With rVV10, we obtain for BaGa4Se7 (space group Pc) an a-axis length of 7.775 Å, a lattice parameter b of 6.637 Å, a cell parameter along the c axis of 14.932 Å and a β of 121.15 degrees. Measurements on BaGa4Se7 (Pc) find a = 7.625, b = 6.511, c = 14.702 Å (X-ray diffraction, on the paper's own axes). With r²SCAN, we obtain for CsCdAuS2 (space group Cmme) an enthalpy of formation of -0.88 eV/atom.